RbPI6 in C2/m was studied in HSE06, where its calculated electronic band gap equals 0.0 eV.
Within DD-r2SCANH, RbK4CuO2Te in P4/mmm (on the lattice of RbK4CuO2Se) is found to have a calculated electronic band gap of 3.8 eV.
In the lab, Li2PtO3 (C2/m) shows a band gap of 2.3 eV (UV-visible reflectance). lithium platinate (Li2PtO3) in C2/m was studied in GW (G0W0 from r2SCAN), where its calculated electronic band gap equals 3.9 eV.
Li2HgSiS3Se in Cm was studied in RS-DDH, where its calculated electronic band gap equals 2.9 eV.
Within evGW@r2SCAN, HfSi3C4 in P-4m2 is found to have a calculated electronic band gap of 1.4 eV.
Ca2Sn3O8 in C2/m (-2% strain applied along the [010] axis) was studied in TASK, where its calculated electronic band gap equals 4.5 eV.
In2GaAl2N5 in Imm2 was studied in HSE06, where its calculated electronic band gap equals 2.3 eV.
Within r2SCAN+rVV10, MnNi7 in Fm-3m (-0.75% (001) biaxial strain) is found to have a calculated electronic band gap of 0.0 eV.
Within PBEsol, Fe2CoGe in P4/mmm (-0.5% (100) biaxial strain) is found to have a calculated electronic band gap of 0.0 eV.
Na2S5 in C2/m was studied in HSE06, where its calculated electronic band gap equals 2.0 eV.
In experiments on unstrained InSe (P63/mmc), the band gap is 1.34 eV (12 K, photoluminescence). Within DD-r2SCANH, β-InSe in P63/mmc (+1% uniaxial strain along [1-100]) is found to have a calculated electronic band gap of 1.6 eV.
KBaSeBr in P4/mmm (on the lattice of KBaSeCl) was studied in r²SCAN, where its calculated electronic band gap equals 2.7 eV.
Within vdW-DF, HfZrPt2S8 in C2/m is found to have a calculated electronic band gap of 0.6 eV.
Within r2SCAN+SOC, Mg4Pt3AuAlGa in P1 is found to have a calculated electronic band gap of 0.0 eV.
Within HISS, Sc4InN2S in P-6m2 is found to have a calculated electronic band gap of 0.0 eV.
Within TPSS, CsVOBrCl3 in P1 is found to have a calculated electronic band gap of 1.0 eV.
Within PBEsol, In4NPAs2 in Amm2 is found to have a calculated electronic band gap of 0.0 eV.
Ti4PtAg in P4/mmm was studied in HSE06, where its calculated electronic band gap equals 0.0 eV.
Within DD-RSH-CAM, CoAg3C6P6 in P-31m is found to have a calculated electronic band gap of 2.6 eV.
Within LDA, Cs4TlCl5 in I4 (+1.2% strain applied along the [100] axis) is found to have a calculated electronic band gap of 4.1 eV.
tungsten triselenide (WSe3) in Pm-3m (+2.4% (001) biaxial strain) was studied in r²SCAN, where its calculated electronic band gap equals 0.0 eV.
Within mBEEF, eta-Ti3N2 (under 15 GPa) is found to have a calculated electronic band gap of 0.0 eV.
Within HSE06, Ca4N2ClI in R-3m is found to have a calculated electronic band gap of 3.4 eV.
Within B3LYP, Pb2AlTaO6 in Pmm2 is found to have a calculated electronic band gap of 2.9 eV.
BaCu2HfSe4 in I222 was studied in BLYP, where its calculated electronic band gap equals 1.4 eV.
InFeB2O6 in R-3 (+2% strain applied along the [11-20] axis) was studied in ωB97X (remark: not the ground state), where its calculated electronic band gap equals 8.4 eV.
Within WC, TiAl7 in Fm-3m is found to have a calculated electronic band gap of 0.0 eV.
Li2GaO2F in P-3m1 (lattice parameters set to Li2AlO2F values) was studied in TASK, where its calculated electronic band gap equals 7.1 eV.
Within HSE06, Cu2HgO4 in I41/amd (on the lattice of Cu2ZnO4) is found to have a calculated electronic band gap of 1.7 eV.
Experiment gives Nb (Im-3m) at ambient pressure a band gap of 0 eV (a metal, no gap). niobium (Nb) in Fddd (under 9 GPa) was studied in r²SCAN, where its calculated electronic band gap equals 0.0 eV.
Within r2SCAN+rVV10, RhCu2 in P-62m is found to have a calculated electronic band gap of 0.0 eV.
Within HSEsol, Ba4Zn in I4/m is found to have a calculated electronic band gap of 0.0 eV.